PBE+D3(BJ) predicts that zinc blende AlAs has a theoretical band gap of 1.44 eV. In the lab, AlAs (F-43m) shows a band gap of 2.16 eV (approximate). GGA-PBEsol predicts that orthorhombic YHfCo₁₁ (space group Imm2) (+3.38% shear strain between [001] and [010]) has a net moment of 1.12 μB per atom. GGA-PBEsol gives tetragonal Bi₂TiAlO₆ (space group P4/mmm) (at 6 GPa) a density of states within about 0.2 eV of the Fermi level of 0.271 states/eV per atom. HSEsol gives orthorhombic AlPb₂TaO₆ (space group Pmm2) (on the lattice of ScPb2TaO6) a theoretical smallest direct gap of 3.680 eV. LDA gives NiAs-type PtBi (space group P63/mmc) (remark: doubtful: it includes the strain energy of another functional's geometry) an energy of formation of -0.24 eV per atom. MACE-MPA-0 (machine-learned potential) gives orthorhombic ordered KTa₀.₅Nb₀.₅O₃ (space group Pmm2) a volume of 13.4 Å³ per atom. MS2 predicts that an ultrathin sheet of GeS has a lowest optical phonon at the zone centre (negative if imaginary) of 92.04 cm⁻¹. mBJ gives trigonal PbZnSeTe (space group P3m1) a mean electron mass of 0.41 electron masses. GGA-PBEsol predicts that orthorhombic ordered Mg₀.₇₅Hg₀.₂₅S₀.₂₅Te₀.₇₅ (space group Pmm2) (+0.5% uniaxial strain along [100]) has a hole mass (harmonic mean over directions) of 0.314 m_e, an energy relative to the unstrained cell of 0.087 meV/atom and a uniaxial stress, positive in tension of 0.179 GPa. GGA-PBE predicts that tetragonal ordered Ge₀.₂₅Si₀.₇₅ (space group P-4m2) (+3% biaxial strain in the (100) plane, other dimensions held) (remark: without LO-TO splitting) has a top optical phonon of 455 cm⁻¹. Experimentally, Ge0.25Si0.75 (diamond-type random alloy, Fd-3m) has a highest zone-centre phonon of 502 cm⁻¹ (film, 300 K, Raman scattering). GGA-PBEsol gives hexagonal TiMoGe (space group P-62m) a volume of 15.4 Å³ per atom. SevenNet-l3i5 (machine-learned potential) gives Heusler LuAu₂In (-1.5% biaxial strain in the (001) plane) an energy relative to the unstrained cell of 2.004 meV/atom and a mean in-plane stress, positive in tension of -0.999 GPa. rigid-ion Morse (force field) gives rock-salt ZnO (space group Fm-3m) (-1% biaxial strain in the (001) plane) a lowest optical phonon at the zone centre (negative if imaginary) of 297.7 cm⁻¹. AM05 predicts that rhombohedral CuAl (space group R-3m) has a theoretical band gap of 0.00 eV. As measured, CuAl (body-centered orthorhombic) has a band gap of 0 eV (metallic, no gap). GGA-PBEsol predicts that orthorhombic AlRhCo₂ (space group Pmmm) (remark: doubtful) has a mean Fermi velocity of 2.076 10⁵ m/s. r²SCAN predicts that cubic Li₃CaGaTe₄ (space group P-43m) has a volume of 29.9 Å³ per atom. HSE06@PBE gives GeBi2Sb2Te7 (space group P-3m1) (+3% uniaxial strain along [11-20]) (remark: doubtful: the step to a band edge, which was taken from another method's bands, may not hold here) a theoretical smallest direct gap of 0.277 eV. PBEsol+D3(BJ) gives cubic CaSO₄ (space group F-43m) (-2% uniaxial strain along [111]) an energy relative to the unstrained cell of 0.486 meV/atom and a uniaxial stress, positive in tension of -0.302 GPa. HSE06@PBE gives orthorhombic HfF₂I₂ (space group Cmmm) (+1.6% uniaxial strain along [100], other dimensions held) a theoretical smallest direct gap of 2.961 eV. GGA-PBE gives an ultrathin sheet of GeBiSbS₄ (+0.5% biaxial strain in its plane) (remark: doubtful) an electron affinity of 5.04 eV. PET-MAD-S 1.6 (machine-learned potential) predicts that Ag6ZnIn (space group P4/mmm) has a volume of 17.5 Å³ per atom. PET-OMat-S+D3(BJ) (machine-learned potential) predicts that monoclinic B₂NP (space group C2/m) has a volume of 11.7 Å³ per atom. r²SCAN gives SrBiO3 (space group P21/c) (+4.5% biaxial strain in the (001) plane) a longest distance from Bi to its first shell of neighbours of 2.431 Å and a strain normal to the (001) plane of -2.868 %. GGA-PBE predicts that Cu2InAlO4 (space group P2/m) (remark: doubtful) has a mean electronic relative permittivity of 5.385. GGA-PBE gives KScZr2O6 (space group P4/mmm) (remark: without LO-TO splitting) a top optical phonon of 807 cm⁻¹. GGA-PBEsol gives TiSi2 (space group I4/mmm) (on the lattice of TiAl2) a mean distance to the nearest neighbour of 2.743 Å and a mean distance from the Si site to its 12 nearest neighbours of 2.843 Å. SevenNet-l3i5 (machine-learned potential) gives rhombohedral ordered CdS₀.₅Se₀.₅ (space group R3m) (+1.8% shear strain between [11-20] and [0001]) an energy relative to the unstrained cell of 0.378 meV/atom and a shear stress of 0.240 GPa. HSE06@PBE predicts that GaBNAs (space group P-6m2) has a theoretical smallest direct gap of 1.218 eV. GGA-PBE predicts that trigonal NiCuAl (space group P3m1) (+3.6% biaxial strain in the (10-10) plane) has a volume of 13.0 Å³ per atom. GGA-PBE gives orthorhombic Cd₂ZnS₃ (space group Imm2) (at 3 GPa) (remark: without LO-TO splitting) a top optical phonon of 321 cm⁻¹. LDA gives rhombohedral ScLaTiAlO₆ (space group R3) an energy of formation of -3.55 eV per atom. SCAN predicts that tetragonal ordered Ba₀.₅Ca₀.₅NbO₃ (space group P4/mmm) has a theoretical band gap of 0.00 eV.